DFT results

[r²SCAN+rVV10] Li₃Al₃SbAsTe₂Br₂ in Pmm2: cell volume per atom = 26.6 Å³/atom
[PBEsol] HfNb₃Ge₄Sb₃Te in P4mm: cell volume per atom = 19.2 Å³/atom
[r2SCAN] Na₂VO₃ in Cmc2₁: cell volume per atom = 13.8 Å³/atom
[r²SCAN+U] MgFe5O9 in P-1: cell volume per atom = 10.1 Å³/atom
[HSE06] LiBe₂InSe₄ in I-4: cell volume per atom = 20.9 Å³/atom
[r2SCAN] CaY₄Ge₄Te in Pmmn: cell volume per atom = 24.5 Å³/atom
[HSE06+D3] Ba2Sr2Cu2MgScO5TeSeF in P4/nmm: cell volume per atom = 16.7 Å³/atom
[r²SCAN+rVV10] RbMnAs in P4/nmm: cell volume per atom = 26.1 Å³/atom; vs experiment: volume 26.02 Å³/atom (diffraction)
[r2SCAN] Ir₂HfIn in I4/mmm: cell volume per atom = 16.9 Å³/atom
[r2SCAN] Sc₄Ti₄Nb₈C₁₂ON₄ in Cm, no spin: cell volume per atom = 11.1 Å³/atom
[r2SCAN] BaLaYSiO₃N₂ in Fmmm: cell volume per atom = 14.3 Å³/atom
[rev-vdW-DF2] Cu₂WTe₄ in P-42₁c: cell volume per atom = 30.3 Å³/atom
[r2SCAN] Ba₂₆LaO₂₇ in Fm-3m: cell volume per atom = 21.1 Å³/atom
[r²SCAN+rVV10] BaCa₄Te₅ in C2/m: cell volume per atom = 34.1 Å³/atom
[r²SCAN+rVV10] La5Ga12 in R-3m: cell volume per atom = 23.2 Å³/atom
[optB86b-vdW] cinnabar-type HgTe: cell volume per atom = 31.0 Å³/atom; vs experiment: HgTe (F-43m): volume 33.50 Å³/atom (diffraction)
[r2SCAN] Tm₂BiAuV₄O₁₆ in P-4m2: cell volume per atom = 12.9 Å³/atom
[r2SCAN] Sr₂Al₂Ge₂Te in R-3m: cell volume per atom = 26.9 Å³/atom
[r²SCAN+rVV10] Hf2HS in P4/nmm: cell volume per atom = 15.0 Å³/atom
[r2SCAN] CsSr₂LaRu₄Ir₄Si₄As₄ in P4mm: cell volume per atom = 19.8 Å³/atom
[r²SCAN+U] Ba₂MnO₃ in Pnma: cell volume per atom = 17.6 Å³/atom; vs experiment: Ba2MnO3 (Cc): volume 17.88 Å³/atom (diffraction)
[r2SCAN] MgIn2Ge3O10 in Amm2: cell volume per atom = 12.9 Å³/atom
[r2SCAN] La₃Co₄Si₄Cl in I-4m2: cell volume per atom = 19.1 Å³/atom
[r²SCANh] Bi₈Ga₁₄TiRuO₃₆ in P2: cell volume per atom = 13.0 Å³/atom
[r²SCAN+U+rVV10] Ca7CuW8O32 in P-4: cell volume per atom = 12.5 Å³/atom
[r2SCAN] Ba3Ti2Nb2O12 in R3m: cell volume per atom = 13.8 Å³/atom
[r2SCAN] La₁₅Pt₄₄B₁₆ in I4/mmm: cell volume per atom = 16.7 Å³/atom
[r²SCAN+rVV10] Al₃SbTe₃ in Pmn2₁: cell volume per atom = 30.9 Å³/atom
[r²SCANh] ZnGeN2 in P-4m2: cell volume per atom = 11.2 Å³/atom; vs experiment: ZnGeN2 (Pna21): volume 11.40 Å³/atom (diffraction)
[r2SCAN] Cd2ZnBeSe4 in I-4: cell volume per atom = 23.8 Å³/atom
[r2SCAN] LaCo₃ in Pnma: cell volume per atom = 17.3 Å³/atom
[r2SCAN] LiFeIr₃Al in P-6: cell volume per atom = 13.4 Å³/atom